Calculated properties

Task: estimate the r2SCAN result for ThTe2Se in Pmmn, orthorhombic (NM calculation).
Answer: mean atomic volume 34.7 Å^3/atom

In the lab, Na2O (Fm-3m) shows a volume of 14.25 Å³/atom (diffraction).
Q: What does r2SCAN give for Na2O in Pnma, orthorhombic?
A: The mean atomic volume is 12.9 Å^3/atom.